Calculated properties

When Zr5Pb3 (space group P63/mcm) is calculated with vdW-DF-cx, the atomic volume is 23.0 Å^3/atom. Experiment gives it a volume of 23.04 Å³/atom (diffraction).
We ran r2SCAN on rock-salt MgS (space group Fm-3m) and found that its high-frequency dielectric constant is 4.90. In experiments on it, the electronic permittivity is 5.11 (rock-salt).
When tetragonal KO2 is calculated with r2SCAN+rVV10, the enthalpy of formation is -1.00 eV/atom. Experimentally, KO2 (I4/mmm) has a formation enthalpy of -283.03 kJ/mol (298 K).
We ran optB86b-vdW on B2 RuHf (space group Pm-3m) and found that its atomic volume is 16.7 Å^3/atom. When it is measured, the volume is 16.90 Å³/atom (diffraction).
When rock-salt ScN (space group Fm-3m) is calculated with vdW-DF2, the unit cell dimension a is 4.576 Å. In experiments on it, a = 4.496 Å (NaCl type, 298 K).
When LaCuOTe (space group P4/nmm) is calculated with BLYP, the atomic volume is 22.1 Å^3/atom.
We ran RPBE on L12-ordered Pt3Co and found that its polycrystalline shear modulus G is 85.0 GPa, its isotropic Young's modulus is 225 GPa, its isotropic Poisson's ratio is 0.324, its stiffness matrix element C11 is 299 GPa, its stiffness matrix element C12 is 171 GPa and its stiffness matrix element C13 is 171 GPa. Measurements on Pt3Co (Pm-3m) find a C11 of 297 GPa (L12 ordered (Cu3Au type), single crystal, 300 K, inelastic neutron scattering).
We ran PBE+D3 on CrB-type NiPr and found that its enthalpy of formation is -0.26 eV/atom. In experiments on it, the formation enthalpy is -56.19 kJ/mol (powder, high-temperature direct synthesis calorimetry).
We ran optB88-vdW on zircon-type VErO4 and found that its enthalpy of formation is -3.31 eV/atom.
We ran HSE06 on chalcopyrite InCuTe2 and found that its polycrystalline shear modulus G is 21.5 GPa, its isotropic Young's modulus is 55.9 GPa, its isotropic Poisson's ratio is 0.298, its stiffness matrix element C11 is 64.1 GPa, its stiffness matrix element C12 is 37.2 GPa and its stiffness matrix element C13 is 37.1 GPa. Experiment gives InCuTe2 (I-42d) a Young's modulus of 64 GPa (chalcopyrite, ultrasound) and a Poisson's ratio of 0.313.
When WOCl4 (space group I4) is calculated with MS2, the enthalpy of formation is -1.23 eV/atom. In experiments on WOCl4 (I4), the formation enthalpy is -671.1 kJ/mol, or -1.159 eV/atom (298.15 K).
When KAg2SbS4 (space group I-42m) is calculated with optB86b-vdW, the computed energy band gap is 0.10 eV.
We ran r2SCAN on C11b WSi2 and found that its unit cell dimension a is 3.211 Å and its c-axis length is 7.800 Å. Measurements on it find a = 3.2, c = 7.81 Å (C11b).
We ran PBE on antifluorite Na2S and found that its enthalpy of formation is -1.08 eV/atom. As measured, it has a formation enthalpy of -364.8 kJ/mol, or -1.26 eV/atom (298 K).
We ran HSE06 on tetragonal Mn2B (space group I4/mcm) and found that its local spin moment on Mn is 3.53 Bohr magnetons and its local spin moment on B is 0.41 Bohr magnetons.
We ran r2SCANh on ilmenite-type BiNaO3 and found that its enthalpy of formation is -1.24 eV/atom.
When Ba4B11O20F (space group Cmc21) (structure from r2SCAN relaxation) is calculated with HSE06 with spin-orbit coupling, the computed minimum direct energy gap is 6.69 eV.
We ran HSE06+D3 on Na2Zn3Se4O12 (space group C2/c) and found that its unit cell dimension a is 11.950 Å, its b is 6.667 Å, its c-axis length is 14.496 Å and its β angle is 90.51 deg.
When CoB (space group Pnma) is calculated with PBE, the net magnetization is 0.00 Bohr magnetons per atom.
When β-NaFeO2-type GaLiS2 is calculated with PBEsol, the enthalpy of formation is -1.03 eV/atom.
When Nb3LiO8 (space group P21/c) is calculated with PBE0, the high-frequency dielectric constant is 4.70.
When Al2Mg3Si3O12 (space group Ia-3d) is calculated with PET-MAD, Reuss's bound at 300 K, on a structure that the potential relaxed and DFT didn't, the bulk modulus B_0 is 158 GPa. In the lab, it shows a bulk modulus of 171 GPa (pyrope, isothermal, XRD compression).
We ran r2SCAN+D4 on Nd3Te4 (space group I-43d) and found that its enthalpy of formation is -1.70 eV/atom.
When Bi2Mg2Ca (space group P-3m1) is calculated with optB88-vdW, the computed minimum direct energy gap is 0.61 eV.
When Sr-åkermanite (MgSr2Si2O7) is calculated with r2SCANh, the atomic volume is 13.7 Å^3/atom. In the lab, it shows a volume of 13.81 Å³/atom (293 K, diffraction).
We ran optB88-vdW on rock-salt RbCl (space group Fm-3m) and found that its unit cell dimension a is 6.557 Å. As measured, RbCl (Fm-3m) has a = 6.581 Å (298 K).
We ran r2SCAN on hexagonal ZnS and found that its unit cell dimension a is 3.807 Å and its c-axis length is 6.244 Å. Measurements on it find a = 3.85, c = 6.29 Å (wurtzite).
We ran HSE06 on Cu3Ba2O4Cl2 (space group I4/mmm) and found that its computed minimum direct energy gap is 3.23 eV.
When spinel Cr2FeS4 (space group Fd-3m) is calculated with rev-vdW-DF2, the net magnetization is 0.29 Bohr magnetons per atom. Experimentally, Cr2FeS4 (Fd-3m) has a saturation moment per atom of 0.214 μB (spinel).
We ran r2SCAN+rVV10 on body-centered cubic Na and found that its energy of cohesion is 1.13 eV/atom. As measured, it has a cohesive energy of 26 kcal/mol (298 K).
When AlFe (space group Pm-3m) is calculated with r2SCAN, the energy of cohesion is 4.33 eV/atom.
We ran revPBE on fluorite-type SrCl2 and found that its computed energy band gap is 5.35 eV. Measurements on it find a band gap of 7.5 eV.